Relaxed structures from a DFT study of interstitial Cr in BaTiO3 (R3m)

They can include metastable forms and reference structures, such as a clean host or a free molecule. Learned potentials proposed many of the starting structures, and made any amorphous part.

A periodic cell (Ba12CrO36Ti12), relaxed in r2SCAN with forces of up to 0.19 eV/Å left:
61
Lattice="-5.6797 6.5584 -4.6628 2.8399 8.198 4.6628 5.6797 6.5584 -4.6628" pbc="T T T"
Ba 0.032 13.133 -9.285
Ba 0.03 9.829 -6.941
O 2.837 9.88 -6.939
O 1.41 12.322 -6.884
O -0.01 14.755 -6.874
O 1.433 17.2 -6.869
O -2.834 9.717 -6.779
O -1.321 12.371 -6.795
Ti 0.104 13.17 -5.801
O 2.831 6.73 -4.706
O 1.554 18.773 -4.654
O -2.845 6.554 -4.552
Ba -0.034 6.582 -4.63
O 4.289 9.046 -4.602
O 1.397 9.057 -4.603
Ba 2.836 11.467 -4.636
O 4.241 13.941 -4.58
O 1.432 13.963 -4.564
Ba -0.011 16.364 -4.627
O 2.854 16.365 -4.562
O -4.287 9.004 -4.534
O -1.389 9.006 -4.537
O 0.007 11.465 -4.537
O -1.426 13.976 -4.522
Ba -2.824 11.469 -4.252
Ti 0.016 9.847 -3.535
Ti 5.678 9.826 -3.54
Ti 2.832 14.782 -3.466
Ba 5.688 13.112 -2.483
Cr 2.826 4.933 -2.255
Ba -2.844 8.213 -2.285
Ba 2.841 8.241 -2.317
O 1.415 10.635 -2.265
O 4.216 10.645 -2.278
Ba -0.001 13.104 -2.283
O 2.824 13.098 -2.289
O 4.263 15.605 -2.287
O -1.426 5.751 -2.237
O 1.291 5.8 -2.169
O 0.005 8.182 -2.227
O -1.395 10.645 -2.213
O -2.826 13.122 -2.203
O -1.408 15.587 -2.202
O 1.424 15.558 -2.231
Ti 2.835 11.459 -1.251
Ti -0.112 6.62 -1.176
Ti 5.697 16.408 -1.229
Ti -2.808 11.45 -1.118
Ti -0.014 16.294 -1.12
O 4.119 12.221 -0.052
Ba 0.021 9.843 0.014
O 0.002 4.88 0.111
O 1.451 7.395 0.113
O 2.835 9.805 0.075
O -1.395 12.303 0.105
O 1.372 12.326 0.075
Ti 5.672 13.123 0.451
Ti 2.852 8.195 1.122
Ti 0.012 13.073 1.156
Ba 2.812 11.454 2.336
O 1.4 9.079 2.394

A periodic cell (Ba12CrO36Ti12, atomic moments summing to 1.8 μB), relaxed in r2SCAN with forces of up to 0.21 eV/Å left:
61
Lattice="-5.6797 6.5584 -4.6628 2.8399 8.198 4.6628 5.6797 6.5584 -4.6628" pbc="T T T"
Ba -0.025 9.822 -6.97
O -2.846 9.766 -6.907
O 2.857 9.852 -6.937
O -1.425 12.268 -6.948
O 1.422 12.272 -6.948
O -0.006 14.69 -6.896
O 1.399 17.199 -6.941
Ti 2.818 8.305 -5.798
Ti -0.012 13.091 -5.84
Ti -2.852 8.232 -5.745
Ba 0.008 6.565 -4.66
Ba 5.655 6.567 -4.651
O -2.837 6.528 -4.577
O 2.846 6.53 -4.61
O -4.262 8.999 -4.595
O -1.419 9.003 -4.601
O 1.447 9.017 -4.632
O 4.263 9.032 -4.608
O 0.002 11.427 -4.61
Ba 2.847 11.506 -4.621
O -1.455 13.852 -4.579
O 1.447 13.874 -4.581
O 2.799 16.371 -4.604
O 1.401 18.83 -4.609
Ba -0.036 15.97 -4.309
Ti -2.898 4.969 -3.453
Ti -0.047 9.855 -3.508
Ti 5.683 9.859 -3.549
Ti 2.805 14.801 -3.494
Ti 2.849 5.004 -3.448
Ba 5.652 13.546 -2.61
Ba 0.01 3.283 -2.327
O -1.393 5.749 -2.289
O 1.42 5.729 -2.307
Ba -2.866 8.211 -2.279
O 0.018 8.183 -2.309
Ba 2.853 8.231 -2.292
O -1.392 10.642 -2.297
O 1.477 10.663 -2.276
O -2.883 13.077 -2.261
Ba 0 13.086 -2.269
O 2.892 13.09 -2.275
O 4.248 15.651 -2.308
O 4.349 10.662 -2.24
O -1.451 15.512 -2.22
O 1.448 15.515 -2.243
Ti -0.024 6.599 -1.242
Ti -2.783 11.516 -1.155
Ti 2.755 11.527 -1.162
Cr 5.743 11.475 -1.128
Ba 2.817 4.94 0.038
O -1.433 7.42 -0.028
O 1.437 7.407 -0.008
Ba 0.006 9.889 0.002
O 4.345 12.242 0.012
O 1.484 12.282 0.023
O 0.007 4.9 0.059
O 2.879 9.794 0.073
O -1.398 12.298 0.055
Ti 2.822 8.226 1.174
O 1.433 9.074 2.366

A periodic cell (Ba12CrO36Ti12, charge +1, atomic moments summing to 0.9 μB), relaxed in r2SCAN with forces of up to 0.26 eV/Å left:
61
Lattice="-5.6797 6.5584 -4.6628 2.8399 8.198 4.6628 5.6797 6.5584 -4.6628" pbc="T T T"
O -2.846 9.759 -6.901
O 2.849 9.844 -6.908
O -1.399 12.271 -6.926
O 1.404 12.281 -6.914
O 0 14.692 -6.869
Ti 2.855 8.305 -5.866
Ti 0.001 13.056 -5.926
Ti -2.848 8.222 -5.806
Ba 0.009 6.576 -4.674
Ba 5.67 6.576 -4.657
Ba 2.852 11.509 -4.651
O 2.846 6.499 -4.599
O -4.264 9.017 -4.568
O -1.409 9.014 -4.576
O 1.418 9.026 -4.605
O 4.264 9.027 -4.598
O -0.003 11.424 -4.581
O 4.228 13.994 -4.648
O 2.796 16.354 -4.573
O 1.392 18.8 -4.615
O -2.846 6.527 -4.547
O -1.461 13.869 -4.55
O 1.473 13.868 -4.543
Ba 0.013 15.959 -4.346
Ti 0.02 9.838 -3.569
Ti 5.679 9.874 -3.559
Ti 2.855 14.783 -3.554
Ti 2.831 4.978 -3.517
Ba 5.698 13.535 -2.627
Ba 0.02 3.282 -2.321
O -1.396 5.749 -2.264
O 1.401 5.748 -2.271
Ba -2.847 8.196 -2.302
O 0.011 8.178 -2.282
Ba 2.861 8.205 -2.317
O -1.468 10.666 -2.256
O 1.437 10.651 -2.273
Ba 0.008 13.067 -2.284
O 4.268 15.646 -2.28
Ba 2.823 18.019 -2.322
O 4.301 10.66 -2.246
O 7.039 10.676 -2.217
O -2.892 13.081 -2.24
O 2.904 13.078 -2.244
O -1.413 15.536 -2.2
O 1.421 15.534 -2.202
Ti 0.003 6.576 -1.304
Ti -2.82 11.52 -1.209
Ti 2.835 11.519 -1.201
Cr 5.645 11.506 -1.074
Ba 2.842 4.928 0.004
O 1.467 7.433 0.01
Ba 0.005 9.898 -0.042
O 0.01 4.899 0.094
O 2.896 9.802 0.085
O -1.418 12.309 0.08
O 1.392 12.31 0.075
O 4.254 12.271 0.06
Ti 2.845 8.225 1.099
Ti 0.001 13.133 1.105
O 1.42 9.097 2.385

A periodic cell (Ba12CrO36Ti12, charge +1, atomic moments summing to 2.6 μB), relaxed in r2SCAN with forces of up to 0.16 eV/Å left:
61
Lattice="-5.6797 6.5584 -4.6628 2.8399 8.198 4.6628 5.6797 6.5584 -4.6628" pbc="T T T"
O -2.843 9.763 -6.885
O 2.852 9.843 -6.919
O -1.423 12.258 -6.938
O 1.398 12.268 -6.931
O -0.006 14.674 -6.873
Ti 2.828 8.297 -5.863
Ti 0.036 13.074 -5.893
Ti -2.823 8.219 -5.812
Ba 5.672 6.568 -4.662
O -2.844 6.52 -4.554
O 2.85 6.527 -4.583
O -4.276 9.025 -4.552
O -1.412 8.998 -4.583
O 1.423 9.025 -4.615
O 4.274 9.044 -4.581
O -0.006 11.42 -4.592
Ba -2.845 11.485 -4.632
Ba 2.854 11.499 -4.634
O 1.452 13.846 -4.578
O -1.468 13.869 -4.552
O 2.806 16.345 -4.574
Ba 0.009 15.949 -4.335
Ti 0.012 9.837 -3.569
Ti 5.679 9.865 -3.587
Ti -2.825 4.969 -3.5
Ti 2.835 5.032 -3.461
Ti 2.852 14.78 -3.535
Ba 5.694 13.53 -2.621
O -1.396 5.737 -2.295
O 1.429 5.73 -2.298
Ba -2.861 8.224 -2.302
O 0.014 8.176 -2.289
Ba 2.868 8.23 -2.303
O -1.465 10.663 -2.264
O 1.451 10.657 -2.272
Ba -0.003 13.082 -2.287
O 2.89 13.086 -2.255
O 4.269 15.643 -2.283
Ba 2.816 18.022 -2.334
O 4.306 10.667 -2.232
O 7.041 10.67 -2.217
O -2.886 13.085 -2.247
O -1.416 15.54 -2.195
O 1.418 15.531 -2.205
Ti -0.031 6.6 -1.269
Ti -2.759 11.531 -1.187
Ti 2.756 11.528 -1.187
Cr 5.667 11.498 -1.1
O -1.441 7.41 -0.018
O 1.464 7.429 0.003
Ba 0 9.894 -0.024
O -1.444 12.278 0.046
O 1.427 12.285 0.036
Ba 2.856 14.763 -0.01
O 0.01 4.905 0.069
O 2.887 9.801 0.087
O 4.306 12.278 0.06
O 7.039 12.264 0.059
Ti 2.836 8.22 1.11
Ba 2.868 11.47 2.331
O 1.426 9.09 2.388

A periodic cell (Ba12CrO36Ti12, charge -2), relaxed in r2SCAN with forces of up to 0.21 eV/Å left:
61
Lattice="-5.6797 6.5584 -4.6628 2.8399 8.198 4.6628 5.6797 6.5584 -4.6628" pbc="T T T"
Ba 0.005 13.126 -9.301
O -2.845 9.805 -6.952
Ba -0.001 9.827 -6.955
O -1.418 12.294 -6.956
O 1.434 17.198 -6.964
O 2.843 9.862 -6.944
O 1.406 12.294 -6.942
O -0.001 14.743 -6.914
Ti 2.831 8.25 -5.755
Ti 0.007 13.074 -5.835
Ti -2.838 8.216 -5.729
O 2.846 6.562 -4.652
O -2.843 6.557 -4.589
Ba 0.001 6.57 -4.642
O -4.257 9.007 -4.613
O -1.438 9.009 -4.625
O 1.438 9.013 -4.631
O 4.258 9.012 -4.626
O 0.001 11.441 -4.624
Ba -2.836 11.487 -4.639
Ba 2.842 11.495 -4.631
O -1.431 13.886 -4.59
O 1.423 13.877 -4.596
O 2.797 16.385 -4.608
O 1.435 18.857 -4.606
Ba 0.016 16.08 -4.383
Ti 2.843 14.762 -3.465
Ti -0.004 9.862 -3.445
Ti 5.678 9.862 -3.443
Ba 5.677 13.429 -2.537
Ba 0.006 3.273 -2.29
O -1.403 5.739 -2.281
O 1.421 5.749 -2.292
Ba -2.839 8.189 -2.28
O 0.008 8.19 -2.313
Ba 2.844 8.193 -2.284
O -1.411 10.641 -2.299
O 4.247 10.643 -2.311
O 1.408 10.651 -2.3
Ba 0.005 13.078 -2.266
O 2.891 13.122 -2.293
O -1.433 15.532 -2.256
O 4.249 15.623 -2.317
O 1.427 15.53 -2.244
Ti -0.003 6.548 -1.204
Ti -2.872 11.481 -1.132
Ti 2.885 11.485 -1.137
Cr 5.67 11.48 -1.129
O -1.42 7.421 0.004
O 1.433 7.418 0.012
O 2.888 9.833 0.046
Ba 0.004 9.89 0.002
O -1.413 12.299 0.047
O 1.417 12.311 0.049
O 0.01 4.943 0.051
O 4.242 12.311 0.059
Ti 2.84 8.208 1.196
Ti 0.004 13.101 1.176
Ti 5.682 13.102 1.173
O 1.442 9.062 2.341
O 2.799 6.552 2.377

A periodic cell (Ba12CrO36Ti12, charge -2, atomic moments summing to 3.5 μB), relaxed in r2SCAN with forces of up to 0.18 eV/Å left:
61
Lattice="-5.6797 6.5584 -4.6628 2.8399 8.198 4.6628 5.6797 6.5584 -4.6628" pbc="T T T"
O -2.841 9.808 -6.957
Ba -0.01 9.823 -6.955
O -1.415 12.282 -6.959
O 2.849 9.86 -6.946
O 1.407 12.289 -6.944
O -0.002 14.741 -6.92
Ti 2.83 8.264 -5.757
Ti 0.011 13.054 -5.829
Ti -2.834 8.202 -5.71
O 2.849 6.561 -4.652
O -2.841 6.555 -4.594
Ba 0.016 6.561 -4.639
Ba 5.671 6.566 -4.633
O -4.252 9.014 -4.608
O -1.433 9.006 -4.622
O 1.439 9.021 -4.633
O 4.258 9.027 -4.622
O -0.002 11.447 -4.628
Ba 2.855 11.498 -4.624
O -1.445 13.87 -4.588
O 1.436 13.863 -4.6
O 2.798 16.393 -4.621
Ba 0 15.966 -4.305
Ti -2.838 4.922 -3.452
Ti 0 9.839 -3.468
Ti 5.679 9.828 -3.493
Ti 2.841 14.76 -3.464
Ti 2.84 4.936 -3.428
Ba 5.684 13.549 -2.611
Ba 0.017 3.268 -2.288
O -1.402 5.745 -2.296
O 1.419 5.741 -2.302
Ba -2.849 8.195 -2.275
O 0.008 8.196 -2.318
Ba 2.858 8.191 -2.28
O -1.429 10.655 -2.295
O 1.43 10.656 -2.296
O 4.291 10.672 -2.267
O 7.062 10.668 -2.264
Ba 0.001 13.069 -2.252
O 2.887 13.112 -2.29
O 4.243 15.645 -2.319
O -1.445 15.522 -2.237
O 1.442 15.526 -2.23
Ti -0.003 6.558 -1.213
Ti -2.794 11.487 -1.132
Ti 2.796 11.479 -1.13
Cr 5.674 11.474 -1.123
O 0.008 4.938 0.049
Ba 2.835 4.933 0.034
O -1.435 7.424 -0.019
O 1.444 7.429 -0.015
O 2.886 9.841 0.038
Ba 0.001 9.892 -0.001
O -1.432 12.295 0.04
O 1.43 12.297 0.043
O 4.291 12.283 0.015
O 7.065 12.273 0.014
Ti 2.84 8.205 1.198
O 1.451 9.082 2.337
O 2.794 6.547 2.377

A periodic cell (Ba12CrO36Ti12), relaxed in r2SCAN with forces of up to 0.23 eV/Å left:
61
Lattice="-5.6797 6.5584 -4.6628 2.8399 8.198 4.6628 5.6797 6.5584 -4.6628" pbc="T T T"
O -2.855 9.833 -6.909
Ba -0.041 9.846 -6.933
O 2.814 9.829 -6.862
O -1.362 12.273 -6.912
O 1.42 12.315 -6.866
O 0.042 14.724 -6.914
Ti 0.038 13.075 -5.832
O 2.859 6.516 -4.604
O -2.854 6.562 -4.553
Ba -0.01 6.552 -4.627
O -1.401 9.036 -4.555
O 4.304 9.005 -4.61
O -4.267 9.051 -4.569
Ba -2.808 11.48 -4.636
O 0.002 11.462 -4.562
Ba 2.854 11.464 -4.615
O 1.401 13.933 -4.56
Ba -0.006 16.362 -4.637
O 1.415 9.018 -4.531
O 4.209 13.984 -4.548
O 2.757 16.397 -4.541
Ti -2.816 4.975 -3.493
Ti 0.02 9.809 -3.512
Ti 5.723 9.848 -3.533
Ti 2.794 14.673 -3.487
Ba 3.111 8.026 -2.512
Ba -0.016 3.292 -2.286
O -1.42 5.751 -2.25
O 1.412 5.769 -2.257
Ba -2.828 8.206 -2.28
O 4.21 10.647 -2.256
O 7.072 10.671 -2.259
Ba -0.034 13.104 -2.283
O 2.796 13.131 -2.259
Ba 5.631 13.117 -2.294
O -0.002 8.228 -2.214
O 1.371 10.648 -2.228
O -1.49 10.69 -2.196
O -1.415 15.593 -2.218
O 1.363 15.588 -2.214
O 4.236 15.597 -2.2
Ti 0.05 6.56 -1.169
Ti 2.823 11.401 -1.151
Ti -2.898 11.498 -1.208
Ti -0.016 16.381 -1.205
Ti 5.682 16.38 -1.195
Cr 1.47 9.012 -1.022
Ba -2.817 14.732 0.016
O -0.008 4.899 0.079
O 1.376 7.338 0.091
O 4.222 7.391 0.073
O 2.868 9.889 0.117
O 1.353 12.304 0.108
O 4.262 12.312 0.085
O 7.044 12.293 0.077
O -1.456 12.355 0.134
Ba -0.342 10.013 0.23
Ti 2.824 8.197 1.126
Ti 5.653 13.047 1.118
O 2.792 6.543 2.424
O 1.361 9.043 2.379

A periodic cell (Ba12CrO36Ti12, charge +5, atomic moments summing to 0.9 μB), relaxed in r2SCAN with forces of up to 0.21 eV/Å left:
61
Lattice="-5.6797 6.5584 -4.6628 2.8399 8.198 4.6628 5.6797 6.5584 -4.6628" pbc="T T T"
O -2.838 9.764 -6.927
O 2.849 9.84 -6.922
O -1.414 12.259 -6.948
O 1.415 12.282 -6.94
O -0.004 14.697 -6.862
Ti 0.063 13.1 -5.873
Ti -2.835 8.224 -5.843
O 2.844 6.446 -4.572
O -4.259 9.019 -4.563
O -1.403 9.007 -4.597
O 1.418 9.025 -4.618
O 4.261 9.03 -4.578
O -0.003 11.425 -4.603
Ba -2.844 11.497 -4.616
Ba 2.852 11.507 -4.635
O 1.455 13.849 -4.581
O -1.482 13.864 -4.552
O 2.777 16.352 -4.589
O -2.836 6.505 -4.548
Ba -0.021 15.912 -4.313
Ti 5.675 9.788 -3.669
Ti 0.005 9.829 -3.646
Ti -2.825 5.038 -3.459
Ti 2.837 14.813 -3.534
Ti 2.834 5.102 -3.318
Ba 5.681 13.548 -2.627
O -1.409 5.74 -2.287
O 1.417 5.716 -2.292
Ba -2.85 8.232 -2.307
O 0.012 8.16 -2.288
Ba 2.853 8.243 -2.305
O -1.462 10.658 -2.267
O 1.469 10.66 -2.271
Ba -0.002 13.099 -2.299
O 4.26 15.644 -2.305
Ba 2.829 18.024 -2.328
O -2.918 13.048 -2.226
O 2.917 13.053 -2.241
O -1.408 15.542 -2.185
O 1.436 15.52 -2.226
O 4.45 10.736 -2.097
O 6.918 10.729 -2.1
Ti -0.058 6.66 -1.256
Ti 5.668 16.51 -1.254
Ti -2.636 11.533 -1.172
Ti 2.643 11.536 -1.177
Cr 5.692 11.484 -1.082
O 4.442 12.168 -0.057
O 6.93 12.161 -0.051
O -1.432 7.418 -0.022
O 1.446 7.429 -0.001
Ba 0.006 9.89 -0.017
O 1.452 12.295 0.048
Ba 2.858 14.782 -0.021
O 0.005 4.865 0.133
O 2.901 9.811 0.073
O -1.448 12.287 0.052
Ti 2.821 8.221 1.09
Ba 2.853 11.471 2.328
O 1.411 9.094 2.384
Ba 2.827 8.208 4.648

A periodic cell (Ba12CrO36Ti12), relaxed in r2SCAN with forces of up to 0.29 eV/Å left:
61
Lattice="-5.6797 6.5584 -4.6628 2.8399 8.198 4.6628 5.6797 6.5584 -4.6628" pbc="T T T"
Ba -0.001 9.819 -6.977
O -2.841 9.779 -6.928
O 2.844 9.838 -6.907
O -1.399 12.289 -6.93
O 1.4 12.297 -6.909
O 0.002 14.717 -6.882
O 1.408 17.203 -6.937
Ti 0 13.069 -5.911
Ti -2.852 8.227 -5.804
Ti 2.862 8.267 -5.839
Ba 0.002 6.574 -4.669
Ba 5.678 6.574 -4.657
O -2.842 6.53 -4.552
O 2.843 6.524 -4.619
O -4.26 9.014 -4.6
O -1.414 9.015 -4.589
O 1.411 9.025 -4.602
O 4.262 9.018 -4.613
O -0.004 11.431 -4.591
Ba -2.833 11.489 -4.65
Ba 2.845 11.506 -4.644
O -1.444 13.899 -4.558
O 1.446 13.9 -4.553
O 4.24 13.989 -4.621
O 2.791 16.369 -4.584
O 1.439 18.844 -4.599
Ba 0.009 16.07 -4.413
Ti 0.021 9.855 -3.533
Ti 5.68 9.882 -3.5
Ti 2.851 14.771 -3.533
Ba 5.688 13.424 -2.536
Ba 0.006 3.274 -2.303
O -1.393 5.75 -2.253
O 1.407 5.748 -2.269
Ba -2.832 8.197 -2.295
O 0.009 8.169 -2.276
Ba 2.845 8.194 -2.313
O 1.422 10.65 -2.282
O 4.259 10.632 -2.29
O -1.445 10.667 -2.261
Ba 0.007 13.077 -2.291
O 2.889 13.095 -2.262
O 4.268 15.624 -2.285
O -1.408 15.545 -2.226
O 1.412 15.548 -2.225
Ti 0.008 6.553 -1.273
Ti -2.878 11.498 -1.198
Ti 2.9 11.505 -1.188
Cr 5.656 11.504 -1.096
O 1.449 7.426 0.043
Ba 0.004 9.877 -0.026
O 0.009 4.918 0.088
O 2.892 9.807 0.079
O -1.402 12.312 0.081
O 1.391 12.31 0.079
O 4.219 12.298 0.079
Ti 2.846 8.21 1.119
Ti 0.002 13.113 1.104
Ti 5.676 13.117 1.108
O 2.794 6.538 2.404
O 1.413 9.07 2.377

A periodic cell (Ba26CrO78Ti26, charge +2, atomic moments summing to 3.5 μB), relaxed in r2SCAN with forces of up to 0.16 eV/Å left:
131
Lattice="-2.8399 11.4772 -4.6628 -8.5196 -1.6396 -9.3255 -5.6797 6.5584 9.3255" pbc="T T T"
Ba -11.347 9.82 -13.973
O -9.887 4.13 -11.55
O -9.988 9.048 -11.502
Ti -11.402 9.854 -10.574
O -8.502 3.282 -9.237
O -9.994 5.779 -9.184
O -11.45 8.181 -9.186
O -12.82 10.68 -9.228
O -7.169 10.686 -9.188
O -9.963 10.757 -9.185
O -14.209 13.088 -9.226
Ba -8.916 8.425 -8.979
Ti -8.504 1.6 -8.221
Ti -11.41 6.508 -8.191
Ti -8.515 11.551 -8.21
Ba -8.527 4.933 -6.973
Ba -5.698 9.824 -6.974
O -8.528 0.003 -6.907
O -9.966 2.481 -6.896
O -7.067 2.484 -6.893
O -11.381 4.887 -6.885
O -5.679 4.918 -6.91
O -7.146 7.396 -6.855
Ba -11.407 9.851 -6.932
O -12.756 12.312 -6.901
O -9.949 12.336 -6.899
O -9.945 7.391 -6.814
O -8.545 9.825 -6.813
Ti -5.679 3.242 -5.889
Ti -11.345 3.262 -5.897
Ti -11.346 13.123 -5.95
Ti -8.507 8.175 -5.814
Ba -8.524 1.647 -4.661
Ba -8.461 11.448 -4.669
O -5.671 1.663 -4.568
O -9.919 4.11 -4.559
O -7.118 4.119 -4.564
O -4.223 4.124 -4.568
Ba -11.362 6.522 -4.638
Ba -5.667 6.549 -4.62
O -4.265 9.011 -4.553
O -11.328 11.373 -4.612
O -5.668 11.434 -4.562
Ba -14.172 11.461 -4.632
O -8.511 6.528 -4.528
O -12.75 8.988 -4.543
O -9.946 8.979 -4.513
O -7.065 9.014 -4.529
O -15.578 13.929 -4.541
O -12.771 13.934 -4.543
Ti -8.507 4.903 -3.567
Ti -2.838 4.914 -3.577
Ti -11.341 9.744 -3.568
Ti -5.646 9.821 -3.566
Ti -14.172 14.74 -3.58
Ba -10.975 12.895 -2.616
Ba -11.354 3.272 -2.321
Ba -5.663 3.297 -2.317
Ba -14.192 8.163 -2.319
Ba -8.494 8.168 -2.293
Ba -2.811 8.198 -2.286
Ba -5.665 13.112 -2.328
O -4.239 0.851 -2.229
O -2.818 3.248 -2.232
O -8.522 3.258 -2.239
O -12.756 5.727 -2.212
O -9.963 5.74 -2.206
O -7.061 5.736 -2.213
O -4.258 5.745 -2.222
O -11.362 8.156 -2.217
O -5.652 8.159 -2.215
O -9.847 10.614 -2.215
O -7.069 10.637 -2.208
O -12.778 10.67 -2.221
O -4.24 10.677 -2.239
O -14.143 13.134 -2.165
O -8.436 13.053 -2.226
O -12.772 15.516 -2.162
Ti -2.818 1.638 -1.247
Ti -11.34 6.538 -1.228
Ti -5.655 6.551 -1.241
Ti -14.176 11.37 -1.196
Ti -8.419 11.415 -1.216
Cr -12.746 13.911 -1.043
O -7 2.486 0.046
Ba -8.491 4.903 0.024
Ba -2.811 4.914 0.006
Ba -11.328 9.819 0.013
Ba -5.66 9.813 0.032
Ba -8.5 14.73 0.009
O -4.228 2.479 0.097
O -1.37 2.477 0.094
O -11.339 4.88 0.136
O -5.643 4.895 0.111
O -12.799 7.39 0.117
O -9.915 7.382 0.116
O -7.125 7.379 0.121
O -4.254 7.365 0.12
O -8.498 9.807 0.117
O -12.77 12.34 0.098
O -9.968 12.311 0.123
O -7.075 12.285 0.118
O -11.4 14.723 0.1
Ti -5.588 3.299 1.07
Ti -8.509 8.181 1.095
Ti -5.67 13.114 1.091
Ti -11.257 13.049 1.227
O -7.125 4.093 2.441
O -4.234 4.105 2.426
Ba -11.354 6.531 2.37
O -8.534 6.505 2.447
Ba -5.676 6.551 2.355
O -9.966 9.037 2.442
Ba -8.482 11.451 2.365
O -9.934 13.929 2.422
O -7.125 13.941 2.448
O -8.523 16.345 2.45
O -7.087 9.012 2.452
O -4.306 9.002 2.464
O -5.674 11.439 2.451
Ti -5.69 9.819 3.436
Ti -8.428 4.947 3.469
Ti -8.488 14.751 3.45
Ba -8.512 8.197 4.684
O -7.103 5.715 4.762
O -4.301 5.733 4.777
O -5.694 8.137 4.786
O -7.11 10.665 4.779
O -8.507 13.09 4.767
Ti -5.66 6.547 5.779
O -7.119 7.368 7.098

A periodic cell (Ba26CrO78Ti26, charge +6), relaxed in r2SCAN with forces of up to 0.11 eV/Å left:
131
Lattice="-2.8399 11.4772 -4.6628 -8.5196 -1.6396 -9.3255 -5.6797 6.5584 9.3255" pbc="T T T"
O -9.98 9.043 -11.601
Ti -11.429 9.875 -10.568
O -9.962 5.738 -9.255
Ba -8.6 8.307 -9.3
O -8.516 3.261 -9.233
O -11.356 8.168 -9.2
O -12.83 10.659 -9.226
O -9.927 10.71 -9.208
O -14.217 13.073 -9.201
Ti -8.587 1.627 -8.236
Ti -11.444 6.616 -8.161
Ti -8.545 11.545 -8.225
Ba -11.36 9.867 -7.012
Ba -5.702 9.873 -6.977
O -8.572 -0.021 -6.893
O -10.015 2.444 -6.898
O -11.398 4.831 -6.895
Ba -8.576 4.878 -6.95
O -5.683 4.908 -6.941
O -12.761 7.396 -6.892
O -9.907 7.354 -6.898
O -7.104 7.371 -6.9
O -8.542 9.766 -6.885
O -12.79 12.264 -6.868
O -7.106 2.483 -6.842
O -10.021 12.32 -6.811
Ti -11.397 3.23 -5.904
Ti -5.702 3.301 -5.873
Ti -8.569 8.195 -5.894
Ti -11.324 13.322 -5.863
Ba -8.529 1.643 -4.653
Ba -11.382 6.426 -4.683
Ba -8.432 11.472 -4.734
Ba -2.922 11.484 -4.669
O -9.94 4.086 -4.571
O -7.125 4.118 -4.566
O -8.526 6.501 -4.574
Ba -5.672 6.544 -4.647
O -9.975 8.935 -4.613
O -7.097 9.009 -4.557
O -4.309 8.998 -4.6
O -12.8 9.138 -4.582
Ba -14.235 11.536 -4.606
O -15.66 13.991 -4.587
O -12.865 13.977 -4.622
O -4.28 -0.747 -4.542
O -5.706 1.648 -4.525
O -4.231 4.153 -4.542
O -5.69 11.438 -4.548
O -10.96 11.462 -3.9
Ti -8.529 4.895 -3.618
Ti -2.838 4.946 -3.562
Ti -11.365 9.47 -3.583
Ti -5.672 9.8 -3.609
Ti -14.392 14.819 -3.58
O -9.092 12.561 -2.373
Ba -11.404 3.271 -2.333
O -8.544 3.289 -2.262
Ba -5.658 3.303 -2.326
Ba -8.397 7.991 -2.325
O -11.479 8.148 -2.292
Ba -14.264 8.186 -2.285
Ba -2.873 8.215 -2.322
Ba -5.677 13.121 -2.326
Ba -11.695 13.755 -2.332
O -4.261 0.854 -2.225
O -2.857 3.272 -2.205
O -12.796 5.722 -2.242
O -7.035 5.722 -2.216
O -10.017 5.756 -2.228
O -4.23 5.769 -2.215
O -5.665 8.16 -2.229
O -7.066 10.637 -2.198
O -15.458 10.676 -2.231
O -4.238 10.665 -2.223
O -14.246 13.138 -2.238
O -12.825 15.833 -2.206
Cr -10.558 11.474 -2.105
O -9.781 10.059 -2.044
O -12.229 10.935 -1.953
Ti -5.632 6.559 -1.26
Ti -2.851 1.652 -1.244
Ti -11.421 6.444 -1.21
Ti -14.341 11.623 -1.05
Ti -8.204 11.31 -0.984
O -10.351 12.003 -0.428
Ba -2.845 4.924 0.019
Ba -8.565 5.002 0.001
O -7.19 12.371 0.044
Ba -8.583 14.796 0.023
O -1.456 2.483 0.108
O -7.195 2.576 0.078
O -11.42 4.945 0.057
O -5.677 4.938 0.096
O -12.873 7.364 0.105
O -9.913 7.428 0.109
O -7.14 7.421 0.122
O -4.23 7.403 0.12
Ba -5.599 9.792 0.057
O -11.38 14.723 0.141
O -4.391 2.468 0.164
Ba -11.454 9.644 0.248
O -8.482 9.886 0.179
O -12.887 12.382 0.155
Ti -5.717 3.421 1.061
Ti -8.52 8.142 1.137
Ti -11.571 13.194 1.218
Ti -5.57 13.197 1.228
O -9.916 13.874 2.349
O -4.326 4.011 2.444
Ba -11.427 6.59 2.371
Ba -5.677 6.588 2.363
O -8.517 6.656 2.446
O -7.065 9.05 2.441
Ba -8.535 11.482 2.421
O -5.704 11.453 2.41
O -7.127 13.937 2.44
O -8.57 16.34 2.404
O -7.144 4.209 2.452
O -9.984 9.056 2.48
Ti -5.749 9.864 3.425
Ti -8.563 14.742 3.375
Ti -8.536 5.13 3.51
Ba -8.539 8.269 4.714
O -4.342 5.728 4.755
O -7.136 5.804 4.763
O -5.666 8.192 4.772
O -7.108 10.68 4.751
O -8.505 13.1 4.776
Ti -5.691 6.589 5.754
O -7.149 7.418 7.097
